| Compound | Symmetry | Case | Functional | Remark | Volume [Å³/atom] | experiment |
|---|---|---|---|---|---|---|
| rhombohedral AgCu$_2$Bi$_4$ | R$\bar{3}$m, #166 | 6 GPa | PBEsol | - | 22.3 | - |
| Cu4ZnCdGe2S2Se6 | Cm | at 3 GPa | CHGNet 0.3.0 (machine-learned potential) | - | 21.2 | - |
| monoclinic LaAlSe$_2$ | Cm, #8 | - | PBE0 | - | 24.7 | - |
| pyrite-type palladium diselenide | - | 5 GPa | GAM | - | 20.8 | PdSe2 (Pbca) at ambient pressure: volume 21.20 Å³/atom (diffraction) |
| rock-salt germanium monosulfide | - | - | WC | - | 19.1 | GeS (Pnma): volume 20.54 Å³/atom (diffraction) |
| orthorhombic In$_4$GaPSb$_4$ | Imm2, #44 | - | N12 | - | 31.4 | - |
| cubic CdFeIr$_2$ | Fm$\bar{3}$m, #225 | - | PET-OMat-S (machine-learned potential) | - | 15.3 | - |
| orthorhombic TiMnPdCd | Pmmm, #47 | ε$_{biax}$ = -1.5% in the (010) plane | PET-OMat-S (machine-learned potential) | doubtful: it relaxed to a cell whose proportions differ from the given one's by over 8% | 15.5 | - |
| NiPtFe2N | P4/mmm | at p = 5 GPa | r2SCAN | - | 11.0 | - |
| AlSb | Cmcm | - | PET-OMAD-S (machine-learned potential) | - | 23.1 | AlSb (F-43m): volume 28.86 Å³/atom (diffraction) |
| Li2Al | Cmcm | - | PBEsol | - | 16.4 | - |
| cubic perovskite TlNiF$_3$ | Pm$\bar{3}$m, #221 | ε$_{biax}$ = -1% in the (110) plane | r2SCAN | - | 13.4 | - |
| MgAg2F8 | I422 | - | TM | - | 12.6 | - |
| tetragonal PdCuAsO | P4/nmm, #129 | ε$_{biax}$ = -0.75% in the (001) plane | r2SCAN | - | 16.4 | - |
| rhombohedral magnesium indium sulfide (MgIn$_2$S$_4$) | R$\bar{3}$m, #166 | - | rev-vdW-DF2 | - | 23.9 | MgIn2S4 (Fd-3m): volume 21.80 Å³/atom (diffraction) |
| monoclinic YHfFe$_2$CGe$_2$ | Cm, #8 | 2.5 GPa | SG4 | - | 14.3 | - |
| LiLa2RuO6 | C2/m | - | PBEsol | - | 11.9 | LiLa2RuO6 (P21/c): volume 12.20 Å³/atom (diffraction) |
| tetragonal Ba$_3$Ni$_2$O$_6$ | I4/mmm, #139 | ε$_{biax}$ = -1.6% in the (100) plane | MACE-MPA-0 (machine-learned potential) | - | 15.7 | - |
| orthorhombic TlPbI$_2$Br | Pmmm, #47 | 1.5 GPa | PBEsol | - | 37.9 | - |
| orthorhombic LaY$_4$ | Cmmm, #65 | - | r2SCAN | - | 34.1 | - |
| monoclinic Mg$_3$Cd$_2$Zn$_3$O$_8$ | Cm, #8 | - | SevenNet-0 (machine-learned potential) | - | 13.4 | - |
| trigonal TiWN$_2$ | P3m1, #156 | -0.8% strain applied along the [1$\bar{1}$00] axis | MACE-MPA-0 (machine-learned potential) | doubtful: it relaxed to a cell whose proportions differ from the given one's by over 8% | 11.7 | - |
| hexagonal ordered Ta$_{0.5}$Nb$_{0.5}$Ir$_3$ | P$\bar{6}$m2, #187 | ε$_{biax}$ = +1.5% in the (0001) plane | PBEsol | - | 15.0 | - |
| Au2InAsSe4 | I-4 | - | HSE06 | - | 27.5 | - |
| CaScCuS3 | Cmcm | - | PBEsol | - | 18.3 | - |
| orthorhombic Sc$_5$P$_4$Se | Immm, #71 | - | PBEsol | - | 18.4 | - |
| BaAlBO3F2 | P63/m | - | PET-OMAD-S (machine-learned potential) | - | 12.0 | volume 12.12 Å³/atom (diffraction) |
| C12H8AgN5O3 | C2 | - | rVV10 | - | 10.8 | volume 11.46 Å³/atom (293 K, diffraction) |
| orthorhombic CoNi$_4$ | Immm, #71 | - | PBEsol | - | 10.4 | - |
| BiAs3Se6 | P21/m | - | r2SCAN | - | 26.9 | - |
| CdF2 | Pnma | +3% biaxial strain in the (010) plane | HSE06 | - | 12.9 | unstrained CdF2 (Fm-3m): volume 13.03 Å³/atom (diffraction) |
| chalcopyrite CdSnAs2 | I-42d | - | PET-OMat-S (machine-learned potential) | - | 29.6 | - |